[PET-OMAD-S (machine-learned potential)] Hf3AlB8 (P6/mmm): bulk elastic modulus = 228 GPa
[PBE0] antifluorite Li2Se, +2% biaxial strain in the (111) plane: calculated minimum direct band gap = 4.904 eV
[EAM (force field)] hexagonal close-packed Ru, at 9 GPa: softest optical mode frequency at q = 0 (negative if unstable) = 145.6 cm⁻¹
[AM05] antifluorite Mg2Pb: atomic volume = 27.1 Å3/atom; vs observed: volume 26.62 Å³/atom (diffraction)
[MACE-MPA-0 (machine-learned potential)] tetragonal CuNi (P4/mmm, No. 123), on the lattice of IrCu (remark: without LO-TO splitting): highest phonon wavenumber at q = 0 (without LO–TO splitting) = 177 cm⁻¹
[DFT (PBEsol)] β-CN2Sr (R-3m, No. 166), +1.6% biaxial strain in the (0001) plane (remark: doubtful): mean κ_lat (T = 300 K) = 8.426 W/m·K, phonon thermal conductivity κ_ph in the plane normal to c at 300 K = 8.165 W/m·K, κ_L along the c axis at 300 K = 8.949 W/m·K, lattice thermal conductivity (κ_xx + κ_yy + κ_zz)/3 at 300 K with one isotope per element = 8.454 W/m·K
[HSE06@PBE] AlBAs2 (P-4m2), +2% biaxial strain in the (001) plane: calculated band gap = 1.36 eV
[DFT (PBE)] cubic ordered Na0.75Li0.25Br (Pm-3m, No. 221): hole eff. mass (directional harmonic avg.) = 1.014 m_0, Voigt–Reuss–Hill shear modulus = 12.13 GPa, E_Hill = 30.45 GPa, ω_max(Γ) of the simulation cell = 157.4 cm⁻¹, Voigt-Reuss-Hill Poisson ratio ν_VRH = 0.255, longitudinal wave speed c_L in a polycrystal = 3.421 km s⁻¹